Calculated properties

- cubic barium stannate (Pm-3m): QSGW E_g^dir (QSGW) 4.63 eV [experimental value: smallest direct gap 3.57 eV (cubic perovskite, single crystal, 300 K, STEM-EELS)]
- LaO9V3 (P21/m): r²SCAN+rVV10, harmonic lowest zone-center optical phonon frequency from r2SCAN (imaginary modes shown as negative) 68 cm⁻¹, r2SCAN maximum zone-center phonon frequency without the nonanalytic correction 995 cm⁻¹, lowest r2SCAN phonon frequency at zone-boundary points q = G/2 (negative if imaginary) 22 cm⁻¹, most negative vibrational frequency with the r2SCAN meta-GGA (0 if all frequencies are real) 0 cm⁻¹, maximum phonon energy ħω_max (r²SCAN) 1033 cm⁻¹, centre of gravity of the r²SCAN vibrational density of states 404 cm⁻¹
- Sr2InNbO6 (P21/c): r2SCAN meta-GGA D_calc 5.92 g/cm^3, E_hull (compound itself excluded from the hull) -33 meV/atom, cohesive energy 5.85 eV per atom
- SrTe2 (I4/mcm): rev-vdW-DF2 D_calc 5.53 g/cm^3, E_hull (compound itself excluded from the hull) 22 meV/atom
- GaGe5NiY2 (Amm2): phonons alone in r²SCAN, at 300 K electronic mean free path ℓ at room temperature calculated with r²SCAN 4.6 nm
- LiSe2Tb (R-3m): HSE06 hybrid DFT (remark: 4f levels left out) calculated minimum vertical gap between the valence and conduction bands 3.52 eV
- Cu2CdIn2Se5 (Cm): Boltzmann equation in r²SCAN ratio of coherence conductivity κ_c to total lattice thermal conductivity κ_L at room temperature (BTE with the r2SCAN functional) 2.84 %, r2SCAN Boltzmann-equation mean phonon linewidth relative to frequency at room temperature 3.77 %
- Sb3AsTe6 (R3m): HSE06 hybrid DFT calculated band gap 0.45 eV
- Ba3Ir (Pnma): r2SCAN meta-GGA D_calc 5.99 g/cm^3, E_hull (compound itself excluded from the hull) 88 meV/atom, cohesive energy 3.44 eV per atom, density of states at the Fermi energy 0.80 per eV per atom
- ilmenite lithium niobate: HSE06, of the electrons alone, at long wavelengths birefringence magnitude 0.349, refractive index n 1.975 [experimental value: LiNbO3 (R3c): size of the birefringence 0.0898 (single crystal, at 650 nm), refractive index 2.21 (at 1550 nm)]
- (130)-oriented zirconium digermanide surface (Cmcm): r2SCAN meta-GGA surface energy 1.29 J m-2
- B2 GdZn: r2SCAN meta-GGA maximum magnetic moment on an individual atom 7.29 μB, μ_0M_s 1.96 T, abs((N_↑ − N_↓)/(N_↑ + N_↓)) at E_F 12 %, energy of the lowest non-ferromagnetic order relative to the ferromagnetic state 34 meV per magnetic atom [experimental value: saturation moment per atom 3.35 μB (CsCl type)]